Calculated properties

[DFT (PBEsol)] Ba2SrZn (space group P4mm): lowest q = 0 optical phonon frequency ν_opt (minus sign if imaginary) = 34.92 1/cm, phonon-limited basal-plane resistivity at 300 K = 65.67 μΩ·cm, phonon resistivity ρ_ph parallel to c at T = 300 K = 73.02 μΩ·cm, electron-phonon coupling parameter = 0.582, electronic mean free path ℓ at 300 K = 2.982 nm
[DFT (PBEsol)] ordered Mg0.5Zn0.5O (space group #160): computed smallest valence-to-conduction band gap at the same k-point = 1.429 eV [measured: Mg0.5Zn0.5O (alloy, P63mc): band gap = 4.5 eV (film)]